Q: What does r²SCAN give for Cs<sub>2</sub>AgF<sub>5</sub> (space group P4/mmm)?
A: The ΔH<sub>f</sub> is -2.18 eV per atom.

Q: What does GGA-PBE give for LiBe<sub>2</sub>H<sub>5</sub> (space group C222<sub>1</sub>)?
A: The ΔH<sub>f</sub> is -0.14 eV per atom.

Q: What does r²SCAN give for Li<sub>8</sub>ZrO<sub>6</sub> (space group R-3)?
A: The ΔH<sub>f</sub> is -2.38 eV per atom.
In experiments on it, the formation enthalpy is -3564.8 kJ/mol (298 K).

Task: estimate the r²SCAN result for Sn₂Ni₂TaSc (space group P4̄m2, no. 115).
Answer: ΔH<sub>f</sub> -0.51 eV per atom

Q: What does r²SCAN give for rhombohedral K<sub>2</sub>Sn<sub>2</sub>O<sub>3</sub>?
A: The ΔH<sub>f</sub> is -1.58 eV per atom.

Task: estimate the r²SCAN+U result for sodium ferrite (NaFeO<sub>2</sub>) (space group C2/c).
Answer: ΔH<sub>f</sub> -1.74 eV per atom
Experimentally, NaFeO2 (phase not stated) has a formation enthalpy of -1.7237 eV/atom (298 K).

Task: estimate the r²SCANh result for GaAl<sub>3</sub>P<sub>4</sub> (space group P6<sub>3</sub>mc).
Answer: ΔH<sub>f</sub> -0.70 eV per atom

Task: estimate the r²SCAN result for BaLu<sub>2</sub>ZnO<sub>5</sub> (space group I4/mcm).
Answer: ΔH<sub>f</sub> -3.10 eV per atom

Q: What does r²SCAN give for Lu2AgCuSe4 (space group P2/m)?
A: The ΔH<sub>f</sub> is -1.35 eV per atom.

Task: estimate the r²SCAN result for sodium cyanate (NaOCN) (space group R3m).
Answer: ΔH<sub>f</sub> -1.05 eV per atom
In the lab, NaOCN (R3m) shows a formation enthalpy of -405 kJ/mol (298.15 K, critically evaluated thermochemical data).

Q: What does r²SCAN give for ScFe<sub>6</sub>Be<sub>6</sub> (space group Immm)?
A: The ΔH<sub>f</sub> is 0.08 eV per atom.

Task: estimate the r²SCAN+rVV10 result for Na3Mn2ZnP3 (space group P3m1).
Answer: ΔH<sub>f</sub> -0.49 eV per atom

Task: estimate the GGA-PBEsol result for ThTc<sub>2</sub>Ru<sub>2</sub>B<sub>4</sub> (space group P4<sub>2</sub>).
Answer: ΔH<sub>f</sub> -0.46 eV per atom

Q: What does r²SCAN+U give for Ba2LuFe3O8 (space group P4/mmm)?
A: The ΔH<sub>f</sub> is -2.54 eV per atom.

Task: estimate the r²SCAN+rVV10 result for K2SnBr6 (space group P21).
Answer: ΔH<sub>f</sub> -1.32 eV per atom
When K2SnBr6 (phase not stated) is measured, the formation enthalpy is -1218 kJ/mol (298 K).

Task: estimate the HSE result for anhydrite (calcium sulfate) (space group Cmcm).
Answer: ΔH<sub>f</sub> -2.29 eV per atom
In experiments on CaSO4 (Cmcm), the formation enthalpy is -1434.1 kJ/mol, or -2.4773 eV/atom (298 K, insoluble form).

Task: estimate the r²SCAN result for SrCu<sub>2</sub>Sn<sub>2</sub> (space group P4/nmm).
Answer: ΔH<sub>f</sub> -0.35 eV per atom

Q: What does r²SCAN give for LaMgGe (space group P4/nmm)?
A: The ΔH<sub>f</sub> is -0.71 eV per atom.

Q: What does r²SCAN give for RhBi<sub>3</sub> (space group Pnma)?
A: The ΔH<sub>f</sub> is -0.02 eV per atom.

Task: estimate the r²SCAN result for KNbSe<sub>3</sub> (space group Pna2<sub>1</sub>).
Answer: ΔH<sub>f</sub> -1.10 eV per atom

Task: estimate the GGA-PBE result for corderoite (Hg3S2Cl2) (space group I213).
Answer: ΔH<sub>f</sub> -0.43 eV per atom

Task: estimate the HSE result for AgBa<sub>2</sub>O<sub>3</sub> (space group Immm).
Answer: ΔH<sub>f</sub> -1.80 eV per atom

Task: estimate the r²SCAN result for Na2BeSnS4 (space group I-4).
Answer: ΔH<sub>f</sub> -1.04 eV per atom

Task: estimate the r²SCAN result for Rh<sub>3</sub>Se<sub>8</sub> (space group R-3).
Answer: ΔH<sub>f</sub> -0.46 eV per atom